Computed values

Q: What does GGA-PBE give for zinc substituting for lithium (ZnLi) in Ag<sub>3</sub>LiI<sub>4</sub> (space group P-43m) (1 in 4) (remark: doubtful: the moment doesn't fit the electron count, so bands are partly filled on this k-mesh)?
A: The net spin magnetization integrated over the cell is 0.750 μB and the largest atomic spin magnetic moment is 0.493 μB.

Task: estimate the HSE06@PBE result for a two-dimensional (2D) nanosheet of CdI2-type tin diselenide (3 layers).
Answer: computed electronic band gap 1.23 eV
In the lab, bulk SnSe2 (P-3m1) shows a band gap of 1.02 eV.

Q: What does r²SCAN give for a (010)-oriented surface of ordered Mg<sub>0.5</sub>Cd<sub>0.25</sub>Zn<sub>0.25</sub>O (space group Cm) (5.1 Å film) (remark: doubtful: it includes the strain energy of another functional's geometry)?
A: The surface energy σ is 1.20 J/m^2.

Q: What does r2SCAN+D3(BJ)-ATM give for a two-dimensional (2D) nanosheet of WTaSe<sub>4</sub> (space group C2/m) (1 layer) (remark: doubtful: it includes the strain energy of another functional's geometry)?
A: The formation enthalpy is -0.69 eV/atom.

Q: What does optB88-vdW give for a neutral arsenic-on-selenium antisite defect (AsSe) in Zr<sub>2</sub>As<sub>3</sub>Se (space group P4mm) (24-atom cell, from the pure elements) (remark: doubtful: it includes the strain energy of another functional's geometry)?
A: The defect formation energy is 0.72 eV.

Q: What does GGA-PBEsol give for SnSrF<sub>4</sub> (space group R-3m)?
A: The unit-cell parameter a is 4.091 Å and the c lattice constant is 19.91 Å.

Q: What does MACE-MPA-0 (machine-learned potential) give for nickel substituting for rhodium (NiRh) in C15 Rh<sub>2</sub>Ca (1 in 16)?
A: The substitutional energy is 0.17 eV.

Task: estimate the GGA-PBEsol result for Cu<sub>3</sub>Ni<sub>2</sub> (space group C2/m).
Answer: magnetic moment 0.05 μB/atom

Q: What does GGA-PBEsol give for a (111)-oriented surface of fluorite-type platinum dialuminide (10.2 Å film)?
A: The surface energy σ is 1.29 J/m^2.

Q: What does PBE+D3 give for a sheet of BaSnF4?
A: The CBM depth below vacuum is 1.00 eV.

Q: What does CHGNet 0.3.0 (machine-learned potential) give for a (100)-oriented surface of CoFe<sub>4</sub> (space group C2/m) (10.4 Å film)?
A: The surface energy σ is 1.53 J/m^2.

Task: estimate the GGA-PBE result for the (100) surface of β-Ga2O3 (space group C2/m) (17.9 Å film).
Answer: CBM depth below vacuum 4.83 eV
As measured, it has an electron affinity of 4 eV (single crystal, (100) face, photoemission spectroscopy).